Computed values

Within PET-OMAD-S (machine-learned potential), cubic TiPtPb [No. 216] (at the lattice parameters of HfPtPb) is found to have a K0 of 95 GPa.
monoclinic Hf2Ta2C3 [No. 12] was studied in MACE-MPA-0 (machine-learned potential), where its K0 equals 243 GPa.
tetragonal Ca4SbS2Cl [No. 139] was studied in r2SCAN, where its K0 equals 46 GPa.
rhombohedral MgCd2Sn2Te5 [No. 166] was studied in PBEsol, where its K0 equals 51 GPa.
Within PBEsol, tetragonal Fe3Al5 [No. 123] is found to have a K0 of 163 GPa.
tetragonal Mg3BN3 (magnesium boron nitride) [No. 123] was studied in WC, where its K0 equals 119 GPa.
Within SevenNet-l3i5 (machine-learned potential), tetragonal TiZnCd2 [No. 123] (at the lattice parameters of TiZnIn2) is found to have a K0 of 58 GPa.
triclinic TeSe [No. 1] was studied in PET-OMAD-S (machine-learned potential), where its K0 equals 31 GPa.
monoclinic Pt3PdGe4 [No. 6] (at the lattice parameters of Pt3NiGe4) was studied in r2SCAN, where its K0 equals 191 GPa.
Within r2SCAN, Cd7Cu [Fmmm] (on the lattice of Ag7Cu) is found to have a K0 of 158 GPa.
Within r2SCAN, rhombohedral TlUF6 [No. 148] (remark: doubtful) is found to have a K0 of 19 GPa.
Within PET-OMat-S (machine-learned potential), monoclinic Ag2CuAu9 [No. 12] is found to have a K0 of 124 GPa.
rhombohedral NiAgSn6 [No. 148] was studied in PET-OMat-S (machine-learned potential), where its K0 equals 52 GPa.
orthorhombic Ag7In [No. 69] was studied in r2SCAN, where its K0 equals 99 GPa.
tetragonal Pt2RhAl3 [No. 123] was studied in PBEsol, where its K0 equals 206 GPa.
Within r2SCAN, rhombohedral La2AlTe [No. 166] is found to have a K0 of 49 GPa.
Within PET-OMat-S (machine-learned potential), orthorhombic Ta4AlGa [No. 65] is found to have a K0 of 169 GPa.
Within r2SCAN, monoclinic KHSe [No. 11] (remark: doubtful: it relaxed to a cell whose proportions differ from the given one's by over 8%) is found to have a K0 of 14 GPa.
Within r2SCAN, CuGaCl3Br [P1] is found to have a K0 of 11 GPa.
Within SevenNet-l3i5 (machine-learned potential), rhombohedral MgTiO3 (magnesium metatitanate) [No. 167] is found to have a K0 of 187 GPa. Experiment gives MgTiO3 (R-3) a bulk modulus of 161 GPa (single crystal, high-pressure single-crystal X-ray diffraction).
Within PBEsol, tetragonal Li (lithium metal) [No. 139] is found to have a K0 of 14 GPa. In experiments on Li (bcc, Im-3m), the bulk modulus is 11.8 GPa.
AuIn3P2Te2 [P-4m2] was studied in PBEsol, where its K0 equals 57 GPa.
cubic B4SbAs3 [No. 215] was studied in PBEsol, where its K0 equals 129 GPa.
NbRuCo [P63/mmc] was studied in r2SCAN, where its K0 equals 264 GPa.
trigonal FeCo9Pt2 [No. 156] was studied in EAM (force field), where its K0 equals 189 GPa.
cubic ReW3O12 [No. 229] was studied in PET-OMat-S (machine-learned potential), where its K0 equals 221 GPa.
Within SevenNet-l3i5 (machine-learned potential), Zr2Fe3Ni [R-3m] (remark: not the ground state) is found to have a K0 of 134 GPa.
Au4AgSb [Cmmm] was studied in PET-MAD-S 1.6 (machine-learned potential), where its K0 equals 99 GPa.
Within PET-MAD-S 1.6 (machine-learned potential), Rb2AsGeH [P21/m] (on the lattice of Rb2AsSnH) is found to have a K0 of 12 GPa.
Hf3PdCu2Zn3 [P-62m] was studied in MACE-MPA-0 (machine-learned potential), where its K0 equals 115 GPa.
Within GFN1-xTB (tight binding), Pb3HgTe4 [R-3m] (remark: doubtful: the cell is unstable against strain in DFT) is found to have a K0 of 88 GPa.
Within EAM (force field), Co4Ni3 [I4/mmm] is found to have a K0 of 179 GPa.